DFT results

| compound | space group | case | measured | method | remark | result |
|---|---|---|---|---|---|---|
| rhombohedral HfSiC$_2$ | R3m | +2.4% (0001) biaxial strain | - | SCAN | doubtful | mean electron effective mass 0.52 m_e |
| α-Ge | - | P = 0.5 GPa | Ge (Fd-3m) at ambient pressure: volume 22.63 Å³/atom (diffraction) | r2SCAN | - | volume 23 Å³/atom |
| zinc-blende ZnS | - | +1.6% (001) biaxial strain | unstrained ZnS (zincblende, F-43m): electron mass 0.3 m_e (298 K) | r²SCAN+D3(BJ) | - | mean electron effective mass 0.20 m_e |
| ZB GaAs | - | strained +2.25% in shear between [110] and [001] | - | bond-order (force field) | - | energy relative to the unstrained cell 1.719 meV/atom; shear stress 1.077 GPa |
| Cs2GeF6 | Fm-3m | - | volume 20.18 Å³/atom (diffraction) | PET-MAD-S 1.6+D3(BJ) (machine-learned potential) | - | volume 20 Å³/atom |
| B1 NaBr | - | - | volume 26.65 Å³/atom (305 K, diffraction) | r²SCAN+D3(BJ) | - | volume 26 Å³/atom |
| hexagonal diamond Si | - | uniaxial [11$\bar{2}$0] strain of +1% | unstrained Si (Fd-3m): volume 20.02 Å³/atom (diffraction) | modified Tersoff (force field) | - | volume 20 Å³/atom |
| tetragonal AgRbBr$_2$ | P4/mmm | - | - | PET-OMAD-S (machine-learned potential) | doubtful: the cell and its end members may not have kept one structure | energy of mixing from RbBr and AgBr in the Fm-3m structure 178.1 meV/atom |
| Ga2PN | P3m1 | - | - | PBE | - | density of states within about 0.2 eV of the Fermi level 0.091 states/eV per atom |
| 3C-GaP | - | +2.4% equibiaxial strain in (001), other strain components zero | unstrained GaP (F-43m): smallest direct gap 2.9 eV (extrapolated to 0 K, photoconductivity) | GW (G0W0@PBE) | - | computed smallest direct gap 2.247 eV |
| rhombohedral MgPbSe$_2$ | R$\bar{3}$m | - | - | PBEsol | - | shear modulus (Hill average) 30.69 GPa; Young's modulus (Hill average) 78.50 GPa; elastic constant C11 93.65 GPa; elastic constant C12 36.65 GPa; elastic constant C13 44.00 GPa |
| monoclinic AlBN$_2$ | Pm | strained +5.4% in shear between [010] and [100] | - | rev-vdW-DF2 | - | mean distance to the nearest neighbour 1.535 Å; shortest distance from B to its first shell of neighbours 1.377 Å; longest distance from B to its first shell of neighbours 1.377 Å |
| Ni3Sn | P63/mmc | - | volume 12.89 Å³/atom (diffraction) | PBE | - | volume 13 Å³/atom |
| Ti-Ag-Mo-Al compound TiAgMoAl5 | No. 123 | - | - | PBEsol | - | lowest optical phonon at the zone centre (negative if imaginary) 130.3 cm⁻¹ |
| tetragonal W$_2$Ti | I4/mmm | - | - | PET-OMAD-S (machine-learned potential) | - | shear modulus (Hill average) 65.29 GPa; Young's modulus (Hill average) 177.3 GPa; elastic constant C11 305.6 GPa; elastic constant C12 168.1 GPa; elastic constant C13 160.9 GPa; elastic constant C33 277.6 GPa |
| delafossite CuLaO$_2$ | - | - | bulk modulus 154 GPa (delafossite, powder, 298 K, 3rd-order Birch-Murnaghan fit, high-pressure XRD) | PBEsol | - | bulk modulus 110 GPa |